1. CaPt5 (space group P6/mmm): PW91 cell volume per atom 18.5 Å^3/atom
2. Ni2LuSi2 (space group I4/mmm, no. 139): DFT-PBEsol cell volume per atom 14.1 Å^3/atom
3. hexagonal NiS: TPSS cell volume per atom 13.3 Å^3/atom; vs measured: volume = 13.71 Å³/atom (300 K, diffraction)
4. InNaSe2 (space group R-3m, no. 166): DFT (LDA) cell volume per atom 23.1 Å^3/atom; vs measured: volume = 23.79 Å³/atom (diffraction)